Computed values

With PBEsol, we obtain for gallium-site magnesium (MgGa) in β-HGaO2 (1 of 8 replaced) a calculated widest band gap in the vicinity of the Fermi level of 3.492 eV and a calculated HOMO-LUMO energy gap ΔE_HL of 0.000 eV. Measurements on HGaO2 (Pnma) find a band gap of 5.27 eV (film).
With LDA, we obtain for a neutral O vacancy (next to 2 W) in HfWO5 (space group C2) (28-atom cell) (remark: doubtful: the moment doesn't fit the electron count, so bands are partly filled on this k-mesh) a calculated widest band gap in the vicinity of the Fermi level of 2.111 eV and a calculated HOMO-LUMO energy gap ΔE_HL of 0.000 eV.
Calculations on Al substituting for Mg (site 1 of 2) in Mg2GeSiN4 (space group P21) (1 in 8) with r²SCAN yield a calculated widest band gap in the vicinity of the Fermi level of 3.646 eV and a calculated HOMO-LUMO energy gap ΔE_HL of 0.000 eV.
Calculations on a neutral Y-on-Tl antisite in antiperovskite Y3TlC (space group Pm-3m) (40-atom cell) with PBE0 (remark: doubtful) yield a calculated widest band gap in the vicinity of the Fermi level of 0.757 eV and a calculated HOMO-LUMO energy gap ΔE_HL of 0.757 eV.
Calculations on 15R-silicon carbide with HSE06@PBE yield a calculated widest band gap in the vicinity of the Fermi level of 2.899 eV and a calculated HOMO-LUMO energy gap ΔE_HL of 2.899 eV. In the lab, it shows a band gap of 3.0 eV (15R, indirect).
Calculations on a neutral germanium-on-silicon antisite (GeSi) (site 3 of 13) in GeSi13 (space group Cm) (42-atom host supercell) with HSE06@PBE yield a calculated widest band gap in the vicinity of the Fermi level of 1.141 eV and a calculated HOMO-LUMO energy gap ΔE_HL of 1.141 eV.
Calculations on a neutral indium vacancy defect (VIn) in ScInCS (space group P3m1) (36-atom host supercell) with PBEsol yield a calculated widest band gap in the vicinity of the Fermi level of 0.599 eV and a calculated HOMO-LUMO energy gap ΔE_HL of 0.000 eV.
Calculations on disilicon dinitride oxide (Si2N2O) (space group Cmc2_1) with PBEsol yield a calculated widest band gap in the vicinity of the Fermi level of 4.857 eV and a calculated HOMO-LUMO energy gap ΔE_HL of 4.857 eV.
With HSEsol, we obtain for CeHfO4 (space group C2/c) (remark: doubtful: the step to a band edge, which was taken from another method's bands, may not hold here) a calculated widest band gap in the vicinity of the Fermi level of 3.617 eV and a calculated HOMO-LUMO energy gap ΔE_HL of 3.617 eV.
With r²SCAN, we obtain for a neutral Y vacancy (site 2 of 3) in LaY3O6 (space group P3m1) (30-atom cell) a calculated widest band gap in the vicinity of the Fermi level of 4.237 eV and a calculated HOMO-LUMO energy gap ΔE_HL of 0.151 eV.
Calculations on GeSi2N4 (space group P2_1/m) with HSE06 yield a calculated widest band gap in the vicinity of the Fermi level of 5.147 eV and a calculated HOMO-LUMO energy gap ΔE_HL of 5.147 eV.
With HSE06@PBE, we obtain for rutile GeO2 (space group P42/mnm) a calculated widest band gap in the vicinity of the Fermi level of 3.790 eV and a calculated HOMO-LUMO energy gap ΔE_HL of 3.790 eV. Experimentally, it has a band gap of 4.68 eV (rutile).
Calculations on cobalt antimony sulfide (CoSbS) (space group P2_13) with PBEsol yield a calculated widest band gap in the vicinity of the Fermi level of 0.530 eV and a calculated HOMO-LUMO energy gap ΔE_HL of 0.530 eV. Measurements on CoSbS (pararammelsbergite type, Pbca) find a band gap of 0.5 eV (thermal gap, from data above 600 K, resistivity vs temperature).
With HSEsol, we obtain for tin-site aluminum (AlSn) in a sheet of ZnSnBr6 (1 of 4 replaced) a calculated widest band gap in the vicinity of the Fermi level of 2.569 eV, a calculated HOMO-LUMO energy gap ΔE_HL of 0.350 eV, a net magnetic moment of the simulation cell (spin only) of 1 μ_B and a maximum spin magnetic moment on a single atom of 0.108 μ_B.
Calculations on W2Se3S (space group Cm) with PBE+D3(BJ) yield a calculated widest band gap in the vicinity of the Fermi level of 0.904 eV and a calculated HOMO-LUMO energy gap ΔE_HL of 0.904 eV.
With mBJ, we obtain for MgCd2Zn2Te5 (space group Imm2) a calculated widest band gap in the vicinity of the Fermi level of 2.247 eV and a calculated HOMO-LUMO energy gap ΔE_HL of 2.247 eV.